Simulation summary

According to hybrid DFT (HSE06), Pt2IrZn (space group Cmmm) (remark: without LO-TO splitting) has a highest optical phonon frequency at Γ of 205 1/cm. According to PET-OMAD-S (machine-learned potential), ordered In0.5Al0.5As0.25Sb0.75 (space group P-4m2) (remark: without LO-TO splitting) has a highest optical phonon frequency at Γ of 320 1/cm. According to DFT (r2SCAN), Mg2PbSiSb4 (space group I-4) (remark: without LO-TO splitting) has a highest optical phonon frequency at Γ of 327 1/cm. According to DFT (PBEsol), rhombohedral KNbO3 (remark: without LO-TO splitting) has a highest optical phonon frequency at Γ of 568 1/cm. As measured, it has a highest zone-centre phonon of 600 cm⁻¹ (A1(TO) frequency). At the hybrid DFT (HSE06) level, SrHgSn (space group P6_3mc) (remark: without LO-TO splitting) shows a highest optical phonon frequency at Γ of 139 1/cm. According to PET-OMat-S (machine-learned potential), Sn3Si11 (space group I-4m2) (remark: without LO-TO splitting) has a highest optical phonon frequency at Γ of 467 1/cm. At the DFT (PBEsol) level, In3GaNSb3 (space group Pm) (remark: without LO-TO splitting) shows a highest optical phonon frequency at Γ of 462 1/cm. At the DFT (PBEsol) level, Al3Ni2 (space group Cmmm) (remark: without LO-TO splitting) shows a highest optical phonon frequency at Γ of 373 1/cm. At the DFT (r2SCAN) level, Sr2SnO2SeS (space group Cm) (under biaxial strain of +1% in the (100) plane, other dimensions fixed) (remark: without LO-TO splitting) shows a highest optical phonon frequency at Γ of 590 1/cm. At the GFN1-xTB (tight binding) level, rhombohedral graphite (C) (space group R-3m) (remark: without LO-TO splitting) shows a highest optical phonon frequency at Γ of 1501 1/cm. Experiment gives C (diamond, Fd-3m) a highest zone-centre phonon of 1332 cm⁻¹ (single crystal, T2g, Raman). According to PET-OMat-S (machine-learned potential), Mo2RhNi (space group Pmmm) (remark: without LO-TO splitting) has a highest optical phonon frequency at Γ of 238 1/cm. At the DFT (PBEsol) level, chalcopyrite CdSnAs2 (space group I-42d) (+1% uniaxial strain along [110]) (remark: without LO-TO splitting) shows a highest optical phonon frequency at Γ of 222 1/cm.